How well do first-principles methods describe green phase BaEr2CuO5?

Static dielectric constant. Calculations give 23.8 with BLYP, 20.4 with GGA-PBEsol, 20.6 with DFT-LDA, 20.1 with revPBE+D3 and 17.9 with r2SCAN, with PBEsol+U's ε∞. Experiment gives 13.5 (ceramic, microwave frequency).

Volume. Calculations give 13.31 Å³/atom with r²SCAN, 12.91 Å³/atom with HSEsol, 13.32 Å³/atom with r2SCAN+U, 12.63 Å³/atom with DFT-LDA, 13.15 Å³/atom with r2SCAN+rVV10, 13.81 Å³/atom with B3LYP, 13.32 Å³/atom with HSE, 14.28 Å³/atom with BLYP, 13.7 Å³/atom with GGA-PBE, 13.07 Å³/atom with GGA-PBEsol, 13.23 Å³/atom with r2SCANh, 13.36 Å³/atom with PBE+D3, 13.32 Å³/atom with PBE0 and 14.04 Å³/atom with revPBE. Measurements give 13.53 Å³/atom (diffraction) and 13.40 Å³/atom (diffraction).